Simulation summary

When Na2BaPt (space group Cmcm) is calculated with DFT-r2SCAN, the average interband ε2 from 800 to 2500 nm is 18.8, the volume-normalized absorption cross-section of a small spherical particle in water, averaged over λ = 700–1350 nm is 11.0 μm² per μm³ and the volume-normalized absorption cross-section of a small spherical particle in water, averaged over λ = 400–700 nm is 39.1 μm² per μm³.
When ReLiO3 (space group R3c) is calculated with DFT-r2SCAN, the lowest plasma energy ħω_p over all polarisations is 1.67 eV, the planar-surface αs is 49 %, the daylight transmittance at a film thickness of 200 nm is 2 %, the R(633 nm) is 52 %, the localized surface plasmon resonance quality factor −ε1/ε2 at 633 nm is 0.85 and the difference in %R between polarizations (λ = 633 nm) is 23 points.
When ZrNa2F6 (space group P-31m) is calculated with DFT-r2SCAN, the density ρ is 3.36 g cm⁻³, the E_compound − E_competing phases is 16 meV/atom and the E_coh is 5.09 eV atom⁻¹.
We ran phonons alone in r²SCAN, at 300 K on Ga2Mg2La (space group I4/mmm) and found that its electron mean free path λ at room temperature (r2SCAN) is 11.6 nm.
When SnCdLa2O6 (space group P2_1/c) (carriers: holes) is calculated with HSE06 with spin-orbit coupling where it matters, averaged at 300 K, the avg. mh* at the HSE06 level is 1.30 mₑ.
When HgNaSe (space group C2/m) is calculated with DFT-r2SCAN (remark: without LO-TO splitting), the ω_max(Γ) is 230 cm-1.
When LaSrLiI6 (space group P-31c) is calculated with DFT-r2SCAN, the density ρ is 4.28 g cm⁻³ and the E_coh is 3.36 eV atom⁻¹.
We ran r²SCAN+rVV10 on SnK2S3 (space group Cmc2_1) (remark: without LO-TO splitting) and found that its ω_max(Γ) is 383 cm-1.
We ran DFT-r2SCAN on Ga4GeSiS4 (space group R3m) and found that its density ρ is 3.75 g cm⁻³, its E_compound − E_competing phases is 29 meV/atom and its E_coh is 3.77 eV atom⁻¹.
We ran DFT-r2SCAN on NbTaNa2O6 (space group R3) and found that its net magnetic moment μ is 0.00 Bohr magnetons per atom.
When BiY2O2 (space group I4/mmm) is calculated with r²SCAN+rVV10, for the best-conducting or the mean polarisation, the lowest plasmon energy ħω_p (highest-conductivity or averaged polarization) is 2.32 eV.
When half-Heusler ScNiSb (space group F-43m) is calculated with r²SCAN, of the electrons alone, at long wavelengths, the refraction index is 4.080 and the optical anisotropy Δn is 0.000.
When ScSeBr (space group Pmmn) is calculated with a calculation of effective masses (r²SCAN on HSE06+D3's structure, without spin-orbit coupling), the effective hole mass mh* along the direction of smallest mass is 0.28 mₑ, the highest hole effective mass in any crystal direction is 35.52 mₑ, the separation ΔE between the top valence band and the next lower band at the hole band edge is 0.25 eV, the smallest splitting between the lowest and next conduction bands near the conduction band minimum is 0.00 eV and the minimum energy spacing between the highest and second-highest valence bands near the band edge is 0.19 eV.
When Zr3C2 (space group R-3c) is calculated with PBEsol, Reuss's bound at 300 K, the Reuss-averaged bulk modulus at room temperature (PBEsol) is 180.1 GPa.
When Li3PrBi2 (space group P-3m1) is calculated with DFT-r2SCAN, the atomic volume is 24.0 A^3/atom. As measured, it has a volume of 23.38 Å³/atom (200 K, diffraction).
When AgCaBr3 (space group R-3c) (temperature: 300) is calculated with self-consistent phonons (a learned potential corrected by PBEsol, on DFT's structure as the potential relaxed it when warm), the lowest static phonon frequency in the superlattice at room temperature (SCPH, PBEsol-corrected potential) is -10 cm-1, the static frequency of the softest cell-doubling phonon at room temperature (SCPH, PBEsol-corrected potential) is -9 cm-1, the static frequency of the lowest zone-centre optic mode at room temperature from SCPH using a potential corrected to PBEsol is -10 cm-1, the degree of anharmonicity σ at room temperature from SCPH, as relaxed with a machine-learning potential corrected to PBEsol is 0.52 and the volume per atom at room temperature (SCPH, PBEsol-corrected ML potential) is 30.10 A^3/atom.
We ran evGW0 from r²SCAN on beta-OsP4 (space group P-1) and found that its minimum direct band gap (evGW0) is 2.01 eV. As measured, it has a band gap of 0.6 eV (h, triclinic, powder, 450 to 500 K, thermal gap, twice the resistivity activation energy, resistivity vs temperature).
We ran r²SCAN+rVV10 on Ca2P2Se6 (space group P2_1/c) and found that its density ρ is 4.14 g cm⁻³, its E_compound − E_competing phases is -94 meV/atom and its E_coh is 3.84 eV atom⁻¹.
We ran DFT-r2SCAN on CsF3 (space group Pa-3) and found that its density ρ is 3.27 g cm⁻³, its E_compound − E_competing phases is 26 meV/atom and its E_coh is 2.38 eV atom⁻¹.
When LiGeBr3 (space group R3c) is calculated with a fit to the RPA's screening (on r²SCAN's bands), the inverse screening length is 1.15 Å⁻¹.
When ZnAsP (space group Pna2_1) is calculated with r²SCANh, the formation energy from the elements is -0.27 eV atom⁻¹.
When hexagonal Pd2Ge (space group P-62m) is calculated with DFT-r2SCAN, the width of the spectral range with hyperbolic behavior is 0.00 eV, the chroma is 5, the L* value is 81, the a* value is -5, the b* is 3 and the lowest plasma energy ħω_p over all polarisations is 4.55 eV.
When Sn3Ti5O (space group P6_3/mcm) is calculated with DFT-r2SCAN, the room-temperature resistivity is 79.7 μΩ cm.
We ran DFT-PBEsol on CsKLiGaF6 (space group F-43m) and found that its static dielectric constant ε0 is 16.9.
When NbSe3 (space group P2_1/m) is calculated with DFT-r2SCAN, the atomic volume is 22.1 A^3/atom.
When Al6Au2Si (space group P-62m) is calculated with DFT-PBEsol, the atomic volume is 16.6 A^3/atom.
When W2Si (space group I4/mcm) is calculated with isotropic Eliashberg theory in PBEsol, the superconducting transition temperature from isotropic Eliashberg theory is 2.1 K.
We ran DFT-r2SCAN on ThAgRbF6 (space group P-6) and found that its net magnetic moment μ is 0.00 Bohr magnetons per atom.
When BaNa3KP2 (space group R3m) is calculated with r²SCAN+rVV10, the density ρ is 2.70 g cm⁻³, the E_compound − E_competing phases is 48 meV/atom and the E_coh is 2.58 eV atom⁻¹.
We ran Boltzmann equation in PET-MAD, on a structure that the potential relaxed and DFT didn't on CsTlSnTe5 (space group I4/mcm) (temperature: 300) and found that its average lattice thermal conductivity at room temperature from the Boltzmann transport equation with a machine-learned potential is 0.41 W/(m K), its MLIP-BTE lattice thermal conductivity κL in the best-conducting direction at room temperature is 0.61 W/(m K), its Boltzmann-transport lattice thermal conductivity κl along the poorest-conducting direction at room temperature from a machine-learned force field is 0.31 W/(m K), its ratio of κL along the most conductive direction to that along the least conductive at room temperature (Boltzmann transport, ML interatomic potential) is 1.92, its average lattice thermal conductivity without isotope scattering at room temperature from the Boltzmann transport equation with a machine-learned interatomic potential is 0.41 W/(m K) and its average fractional linewidth Γ/ω at room temperature from the phonon BTE with an ML potential is 6.1 %.
When Mo2BC (space group Cmcm) (compare: mixture) is calculated with RPBE against the same mixture, the RPBE energy relative to the mixture of competing phases is 49 meV/atom.
When LiPbO2H (space group P4/nmm) is calculated with r²SCAN, averaged at 300 K, the mean hole effective mass mh* is 0.73 mₑ.